Calculated properties

LiAlSe2 (space group I-42d), -0.8% uniaxial strain along [100] by HSE06 -> calculated band gap E_g 4.01 eV [measured: unstrained LiAlSe2 (Pna21): band gap 3.6 eV (powder, optical band gap)]
Mg3Se3Te4Zn4 (space group R3m) by HSE06 -> calculated band gap E_g 1.49 eV
C7H7NO2Te4 (space group P2_1/c) by revM06 -> calculated band gap E_g 2.84 eV
AgCdCuSe2SiTe2 (space group C2) by r2SCAN -> calculated band gap E_g 0.50 eV
CdInAlSe4 (space group I-4) by HSE06 -> calculated band gap E_g 2.38 eV
I2Pb3SSe (space group Cm) by HSE06 -> calculated band gap E_g 1.97 eV
BaPb2Te3 (space group P-3m1), -1% biaxial strain in the (0001) plane by evGW0@PBEsol -> calculated band gap E_g 1.79 eV
Al2AuCuS4 (space group I-4), at 2 GPa by optB88-vdW+U -> calculated band gap E_g 1.78 eV
Al5As3Se3 (space group Pmm2), at 2 GPa by HSE06 -> calculated band gap E_g 2.01 eV
LaPRu2Si (space group I4mm) by PBEsol -> calculated band gap E_g 0.00 eV
Ga2SSe2 (space group C2/m), on the lattice of Sc2SSe2 by TASK -> calculated band gap E_g 1.06 eV
ReSe4Ti, freestanding sheet by PBEsol -> calculated band gap E_g 0.00 eV
4H-S2Sn, +2% uniaxial deformation along [11-20], cell otherwise fixed by LDA -> calculated band gap E_g 1.09 eV [measured: unstrained S2Sn (4-layer polytype, P63mc): band gap 2.22 eV (optical absorption)]
Ga3Mg3O14SbSi2 (space group P321) by r2SCAN -> calculated band gap E_g 3.61 eV
AuRh7 (space group Fm-3m), +2.4% uniaxial deformation along [110], cell otherwise fixed by LDA -> calculated band gap E_g 0.00 eV
Chevrel-phase Mo3S4, -2.25% uniaxial deformation along [1-100], cell otherwise fixed by HSE06 -> calculated band gap E_g 0.00 eV [measured: unstrained Mo3S4 (Mo6PbS8 type, R-3): band gap 0 eV (a metal, no gap)]
AsCaCuF (space group P4/nmm), lattice fixed to that of SrCuAsF by HSE06 -> calculated band gap E_g 0.00 eV
Mo4SSnTe9 (space group Cm) by LDA -> calculated band gap E_g 0.00 eV
Al3As3Ga3PSb2 (space group Cm), -1.5% uniaxial deformation along [100] by HSE06 -> calculated band gap E_g 1.36 eV
CrPtF6 (space group P-1) by HISS -> calculated band gap E_g 4.19 eV
AgB2LiS4 (space group I-4), applied [110]–[001] shear of +1.12% by HSE06 -> calculated band gap E_g 3.04 eV
C2TaV2 (space group R-3m), ε_biax = +0.8% in the (11-20) plane by BEEF-vdW -> calculated band gap E_g 0.00 eV
ordered Hf1.5Ti0.5N (space group Amm2), ε_biax = +0.5% in the (001) plane by HSE06 -> calculated band gap E_g 0.00 eV
ordered Ta2.5Nb0.5S4 (space group Pm) by PBEsol -> calculated band gap E_g 0.00 eV